1. VFe2Ni2 (#12): r²SCAN (remark: not the ground state; doubtful: it includes the strain energy of another functional's geometry) formation energy per atom -0.05 eV per atom
2. Sn2Ge2SeSTe2 (#7), 2:2 superlattice: MACE-MPA-0 (machine-learned potential) isotropic shear modulus μ (Hill approximation) 14.05 GPa, isotropic Young's modulus in the Voigt–Reuss–Hill (VRH) scheme 36.60 GPa, Hill-averaged Poisson ratio 0.303, polycrystalline longitudinal elastic wave velocity vl 2.991 km/s, polycrystalline transverse sound velocity 1.592 km/s, Debye temperature (elastic) 174.3 K
3. PdAu (#221), 1:1 superlattice: r²SCAN crystallographic density Dx 15.42 g cm⁻³, mean nearest-neighbour (NN) spacing 2.768 Å, lattice parameter a 3.197 Å, average distance d_avg from Au to the 8 nearest atoms 2.768 Å, average distance d_avg from Pd to the 8 nearest atoms 2.768 Å
4. Rh2CoPt3 (#65): GGA-PBEsol density of states N(E) averaged over approximately EF ± 0.4 eV 1.403 states/eV per atom, spin polarisation near the Fermi level -13.47 %, largest on-site spin moment 1.974 μ_B
5. CsAuTe (#63): HSE06 (remark: doubtful) effective mass of electrons 0.45 m0
6. PdPtB (P2/m), 2 + 2 superlattice: r²SCAN compression modulus 205 GPa
7. Hf2C (#227): PET-OMAD-S (machine-learned potential) formation energy per atom -0.71 eV per atom
8. MoWGe4 (#67), 2:2 superlattice: LDA density of states N(E) averaged over approximately EF ± 0.4 eV 0.266 states/eV per atom
9. RbAlAs (#12): GGA-PBEsol formation energy per atom -0.43 eV per atom
10. Fe3Co2Ir2Cu (#123), 2:2 superlattice: r²SCAN total magnetic moment per atom 1.74 Bohr magnetons per atom
11. MoWPt2Pd2 (#25), 2:2 superlattice: GGA-PBEsol formation energy per atom -0.28 eV per atom
12. gamma-nickel: r²SCAN total magnetic moment per atom 0.72 Bohr magnetons per atom; vs lab value: saturation moment per atom 0.6 μB (fcc)
13. Pb2Mg2Sn2Te3Se3 (#7), 2:2 superlattice: PET-OMat-S (machine-learned potential) formation energy per atom -0.60 eV per atom
14. AgRuRh2Co2 (Pm), 2 + 2 superlattice: TM density of states N(E) averaged over approximately EF ± 0.4 eV 1.202 states/eV per atom, spin polarisation near the Fermi level -18.15 %, largest on-site spin moment 1.857 μ_B
15. CuNi (#187), 1:1 superlattice: GGA-PBEsol density of states N(E) averaged over approximately EF ± 0.4 eV 1.197 states/eV per atom
16. Cs2LaScCd2S6 (#12), 1:1 superlattice: PET-OMat-S (machine-learned potential) volume per atom 29.8 A^3/atom
17. Cr2NiB2 (#71): GGA-PBEsol density of states N(E) averaged over approximately EF ± 0.4 eV 0.635 states/eV per atom
18. Al2PSb (#166): GGA-PBEsol reflectance (589 nm) 47.90 %, refractive index at a wavelength of 589 nm 4.259, 589 nm extinction coefficient 2.246, refractive index at a wavelength of 193 nm 0.705, 193 nm extinction coefficient 2.591
19. CoNiSi2 (#11), 1:1 superlattice: LAK density of states N(E) averaged over approximately EF ± 0.4 eV 0.309 states/eV per atom
20. Mg2NiAl (#194): BLYP density of states N(E) averaged over approximately EF ± 0.4 eV 0.360 states/eV per atom
21. silicon(IV) sulfide, freestanding sheet, two monolayers stacked with a 180° twist, sulfur above sulfur: HSE06+D3 CBM depth below vacuum 4.78 eV
22. FeRuSi4 (#123), 1:1 superlattice: SCAN density of states N(E) averaged over approximately EF ± 0.4 eV 0.315 states/eV per atom
23. AuSF (#12): HSE06+D3(BJ) computed energy band gap 0.00 eV
24. Ti2TaMoGeSi (P4mm), 1 + 1 superlattice: SevenNet-l3i5 (machine-learned potential) formation energy per atom -0.46 eV per atom
25. Ag2Sb2TeSe (P21/c), 2 + 2 superlattice: PET-OMat-S (machine-learned potential) isotropic shear modulus μ (Hill approximation) 9.63 GPa, isotropic Young's modulus in the Voigt–Reuss–Hill (VRH) scheme 26.32 GPa, Hill-averaged Poisson ratio 0.367, polycrystalline longitudinal elastic wave velocity vl 2.821 km/s, polycrystalline transverse sound velocity 1.293 km/s, Debye temperature (elastic) 136.6 K
26. PdAg2Au2 (#47), 1:1 superlattice: HSE06 density of states N(E) averaged over approximately EF ± 0.4 eV 0.256 states/eV per atom
27. Ta2Nb2FePt (#67), 1:1 superlattice: HISS+SOC density of states N(E) averaged over approximately EF ± 0.4 eV 0.593 states/eV per atom
28. RbTlF2 (#59), 2:2 superlattice: OFR2 (remark: doubtful: it includes the strain energy of another functional's geometry) formation energy per atom -2.13 eV per atom
29. Ga2Se2Te (#109): SevenNet-0 (machine-learned potential) volume per atom 30.5 A^3/atom; vs lab value: volume 28.26 Å³/atom (diffraction)
30. Mn2SSe2, freestanding sheet, parallel-stacked bilayer, Se on top of Se: LDA density of states N(E) averaged over approximately EF ± 0.2 eV 0.818 states/eV per atom, spin polarisation near the Fermi level 21.70 %, largest on-site spin moment 3.041 μ_B, bilayer E_bind per unit area 0.178 J/m^2
31. Pd2NiPtSi2 (P-4m2), 1 + 1 superlattice: r²SCAN crystallographic density Dx 10.51 g cm⁻³, mean nearest-neighbour (NN) spacing 2.348 Å, lattice parameter a 3.657 Å, unit-cell edge length c 6.179 Å, average distance d_avg from Ni to the 8 nearest atoms 2.488 Å, average distance d_avg from Pt to the 8 nearest atoms 2.488 Å
32. CaRhSiN (P4/nmm): HSE06 computed energy band gap 0.00 eV